BaGa2Ge2O8 (P21/c): theory against experiment

Static dielectric constant. Calculations give 7.76 with PBE+D3, 7.23 with PBE0, 7.57 with DFT (LDA), 7.85 with DFT (PBEsol), 8.43 with revPBE, 8.08 with BLYP, 7.27 with hybrid DFT (HSE06), 7.13 with r²SCAN+D3, 7.02 with r²SCANh, 7.75 with revPBE+D3, 7.1 with HSEsol, 7.23 with DFT (r2SCAN), 8.07 with DFT (PBE) and 6.79 with r²SCAN0. Experiment gives 7 (P21/a, ceramic, at ~13 GHz, 98% dense).

Volume. Calculations give 15.9 Å³/atom with hybrid DFT (HSE06), 16.34 Å³/atom with B3LYP, 15.69 Å³/atom with DFT (PBEsol), 15.43 Å³/atom with HSE06+D3, 15.45 Å³/atom with HSEsol, 16.36 Å³/atom with DFT (PBE), 15.57 Å³/atom with r²SCAN0, 15.45 Å³/atom with r²SCAN+rVV10, 15.88 Å³/atom with PBE0, 15.13 Å³/atom with DFT (LDA), 15.69 Å³/atom with r²SCANh, 15.9 Å³/atom with revPBE+D3, 16.98 Å³/atom with RPBE and 15.78 Å³/atom with DFT (r2SCAN). Experiment gives 15.61 Å³/atom (diffraction).